We ran HSE06 on MgSc2S4 (Fd-3m) (temperature: 300) and found that its lattice thermal conductivity along the c axis at 300 K (BTE, HSE06) is 10.74 W/(m K).
We ran HSE06 on CuIrO2 (#166) (temperature: 300) and found that its lattice thermal conductivity along the c axis at 300 K (BTE, HSE06) is 70.47 W/(m K).
We ran HSE06 on CuBe2BS4 (#121) (temperature: 300) and found that its lattice thermal conductivity along the c axis at 300 K (BTE, HSE06) is 22.23 W/(m K).
We ran HSE06 on Ba2YAlO5 (P21/c) (temperature: 300) and found that its lattice thermal conductivity along the c axis at 300 K (BTE, HSE06) is 1.65 W/(m K).
When Al2SiO5 (#141) (temperature: 300) is calculated with HSE06, the lattice thermal conductivity along the c axis at 300 K (BTE, HSE06) is 9.11 W/(m K). In experiments on Al2SiO5 (sillimanite, Pnma), the thermal conductivity is 9.09 W/(m K) (polycrystal, 298 K).
When AlGePN4 (#24) (temperature: 300) is calculated with HSE06, the lattice thermal conductivity along the c axis at 300 K (BTE, HSE06) is 76.25 W/(m K).
We ran HSE06 on InSiAsO6 (#149) (temperature: 300) and found that its lattice thermal conductivity along the c axis at 300 K (BTE, HSE06) is 16.16 W/(m K).
We ran HSE06 on Si3P4 (#12) (temperature: 300) and found that its lattice thermal conductivity along the c axis at 300 K (BTE, HSE06) is 6.57 W/(m K).
We ran HSE06 on InGa4N5 (#82) (temperature: 300) and found that its lattice thermal conductivity along the c axis at 300 K (BTE, HSE06) is 82.11 W/(m K). Experimentally, InGa4N5 (alloy, P63mc) has a thermal conductivity of 4.7 W/(m K) (film, doped, 125 nm, along c, 295 K, time-domain thermoreflectance).
When AuGaO2 (#194) (temperature: 300) is calculated with HSE06, the lattice thermal conductivity along the c axis at 300 K (BTE, HSE06) is 31.43 W/(m K).
We ran HSE06 on ZnCo2O4 (#227) (temperature: 300) and found that its lattice thermal conductivity along the c axis at 300 K (BTE, HSE06) is 65.35 W/(m K).
When Cs4BaSr3As4O12 (#146) (temperature: 300) is calculated with HSE06, the lattice thermal conductivity along the c axis at 300 K (BTE, HSE06) is 0.42 W/(m K).
We ran HSE06 on antifluorite K2O (Fm-3m) (temperature: 300) and found that its lattice thermal conductivity along the c axis at 300 K (BTE, HSE06) is 3.70 W/(m K).
We ran HSE06 on CaGe(BO3)2 (#148) (temperature: 300) and found that its lattice thermal conductivity along the c axis at 300 K (BTE, HSE06) is 8.33 W/(m K).
We ran HSE06 on PtSiS (#29) (temperature: 300) and found that its lattice thermal conductivity along the c axis at 300 K (BTE, HSE06) is 48.02 W/(m K).
We ran HSE06 on InVO4 (#11) (temperature: 300) and found that its lattice thermal conductivity along the c axis at 300 K (BTE, HSE06) is 3.96 W/(m K).
When AcZnAsO (#129) (temperature: 300) is calculated with HSE06, the lattice thermal conductivity along the c axis at 300 K (BTE, HSE06) is 2.44 W/(m K).
We ran HSE06 on TaAsO5 (#2) (temperature: 300) and found that its lattice thermal conductivity along the c axis at 300 K (BTE, HSE06) is 16.48 W/(m K).
When PtGeS (Pca21) (temperature: 300) is calculated with HSE06, the lattice thermal conductivity along the c axis at 300 K (BTE, HSE06) is 31.31 W/(m K).
When BeB2ON2 (#36) (temperature: 300, grain: 20) is calculated with HSE06, the lattice thermal conductivity along the c axis at 300 K (BTE, HSE06) is 204.90 W/(m K).
We ran HSE06 on NaAuS (Ccc2) (temperature: 300) and found that its lattice thermal conductivity along the c axis at 300 K (BTE, HSE06) is 0.84 W/(m K).
When beta-NaFeO2-type ZnGeN2 (temperature: 300) is calculated with HSE06, the lattice thermal conductivity along the c axis at 300 K (BTE, HSE06) is 68.10 W/(m K).
We ran HSE06 on AlSiAsO5 (#15) (temperature: 300) and found that its lattice thermal conductivity along the c axis at 300 K (BTE, HSE06) is 3.37 W/(m K).
When CaPbZr2O6 (#26) (temperature: 300) is calculated with HSE06, the lattice thermal conductivity along the c axis at 300 K (BTE, HSE06) is 1.69 W/(m K).
When ZnAlON (#156) (temperature: 300, grain: 20) is calculated with HSE06, the lattice thermal conductivity along the c axis at 300 K (BTE, HSE06) is 47.18 W/(m K).
When Si5As2 (C2/m) (temperature: 300) is calculated with HSE06, the lattice thermal conductivity along the c axis at 300 K (BTE, HSE06) is 21.67 W/(m K).
We ran HSE06 on Zn3GeP2Se2 (#115) (temperature: 300) and found that its lattice thermal conductivity along the c axis at 300 K (BTE, HSE06) is 12.84 W/(m K).
We ran HSE06 on CuAl2Si2As5 (P1) (temperature: 300) and found that its lattice thermal conductivity along the c axis at 300 K (BTE, HSE06) is 21.77 W/(m K).
We ran HSE06 on ZnGa2GeN4 (#121) (temperature: 300, grain: 2) and found that its lattice thermal conductivity along the c axis at 300 K (BTE, HSE06) is 92.67 W/(m K).
We ran HSE06 on K7Ba5Cu7O12 (#8) (temperature: 300) and found that its lattice thermal conductivity along the c axis at 300 K (BTE, HSE06) is 1.51 W/(m K).
We ran HSE06 on TaBO4 (#141) (temperature: 300) and found that its lattice thermal conductivity along the c axis at 300 K (BTE, HSE06) is 55.72 W/(m K).
When BeAl4S7 (C2) (temperature: 300) is calculated with HSE06, the lattice thermal conductivity along the c axis at 300 K (BTE, HSE06) is 16.73 W/(m K).